DFT results

DFT (r2SCAN) run on Mg4ZnS2Te3 [Imm2] finished: static dielectric constant = 7.8
DFT (r2SCAN) run on In2LuAlSe5S [P1, triclinic] finished: static dielectric constant = 20.4
DFT-PBEsol run on beta-Ge3N4 [P63/m], +3.6% shear strain between [1-100] and [11-20] finished: static dielectric constant = 10.3; vs experimental value: Ge3N4 (amorphous): static permittivity = 8 (CVD film)
DFT (r2SCAN) run on Li2RbPSeS3 [Cm, monoclinic] finished: static dielectric constant = 7.3
DFT-PBEsol run on Mg2SiO4 [P-3m1, trigonal] finished: static dielectric constant = 7.9; vs experimental value: Mg2SiO4 (Pnma): static permittivity = 6.22
DFT-PBEsol run on Ba2SbAsO7 [Imma, orthorhombic] (remark: doubtful) finished: static dielectric constant = 21.4
DFT (r2SCAN) run on Li6S2Se [I4/mmm, tetragonal], +0.75% (001) biaxial strain finished: static dielectric constant = 7.5
DFT (r2SCAN) run on Ba2OTe [P4/nmm, tetragonal] finished: static dielectric constant = 15.9
DFT (r2SCAN) run on vacancy-ordered double perovskite Cs2SnBr6 [Fm-3m, cubic] finished: static dielectric constant = 5.9
DFT-PBEsol run on Sr2ZnO3 [Pnma, orthorhombic], -1% (100) biaxial strain finished: static dielectric constant = 13.9
DFT-PBEsol run on Ca2MgH6 [P-3m1, trigonal] finished: static dielectric constant = 29.2
SOGGA run on Fr2CaH4 [I4/mmm, tetragonal] finished: static dielectric constant = 9.5
DFT (r2SCAN) run on Ba3Be3As2PH3 [R3, rhombohedral] finished: static dielectric constant = 14.1
DFT-PBEsol run on NaAgO2 [C2/c, monoclinic] finished: static dielectric constant = 7.7
r2SCAN+D3(BJ)-ATM run on Ir4P4Te3S [R3] finished: static dielectric constant = 19.6
DFT-PBEsol run on LiBaBi [P6_3/mmc, hexagonal] (remark: doubtful) finished: static dielectric constant = 31.2
DFT-PBEsol run on Ca6HfSe8 [Fm-3m, cubic] finished: static dielectric constant = 13.0
DFT-PBEsol run on HgGaAlS3Se [P1, triclinic], -2% (010) biaxial strain finished: static dielectric constant = 11.3
DFT-PBEsol run on Li2YSbTe4 [P2/m, monoclinic] (remark: doubtful) finished: static dielectric constant = 51.7
DFT (r2SCAN) run on Ca3SiO5 [P-43m], on the lattice of Ca3GeO5 finished: static dielectric constant = 13.3
DFT-PBEsol run on Ca3WO6 [P2_1/c, monoclinic], applied [100]–[010] shear of +2.25% finished: static dielectric constant = 27.8; vs experimental value: unstrained Ca3WO6 (P21/c): static permittivity = 15.3 (polycrystal, microwave dielectric measurement)
r2SCAN+D3(BJ) run on CaHfSi2O7 [C2] finished: static dielectric constant = 10.8
DFT-PBEsol run on BeZnSe2 [Pna2_1, orthorhombic], under 6 GPa finished: static dielectric constant = 8.5
DFT-PBEsol run on LiScSTe [Cc] finished: static dielectric constant = 8.8
r2SCAN+D3(BJ) run on Cs2KLa3Te6 [C2/m] finished: static dielectric constant = 11.8
DFT-PBEsol run on Al4PAsSb2 [Pmm2, orthorhombic] (remark: doubtful) finished: static dielectric constant = 12.5
DFT (r2SCAN) run on AgCaCoH6 [F-43m] finished: static dielectric constant = 11.2
DFT (r2SCAN) run on NaLaHf2O6 [R3, rhombohedral] finished: static dielectric constant = 45.9
DFT (r2SCAN) run on Rb2Li2ZrTe4 [C222, orthorhombic] finished: static dielectric constant = 8.8
DFT-PBEsol run on Ga2SeTe2 [Imm2], +2% biaxial strain in the (001) plane (remark: doubtful) finished: static dielectric constant = 13.8
DFT-PBEsol run on SrCaC2O6 [R-3, rhombohedral] finished: static dielectric constant = 10.8
DFT (r2SCAN) run on K2NiF4-type Sr2TiO4 finished: static dielectric constant = 59.1; vs experimental value: static permittivity = 50